Compound & Space group & Case & Theory & Cell volume per atom [Å^3/atom] & measured \\
\hline
potassium hexabromotellurate (K2TeBr6) & Fm-3m & at 2 GPa & LDA & 28.7 & K2TeBr6 (P21/c) at ambient pressure: volume 33.61 Å³/atom (diffraction) \\
Bi3InS3Se3 & R3m & -2% biaxial strain in the (001) plane & PBE+D3(BJ) & 25.5 & - \\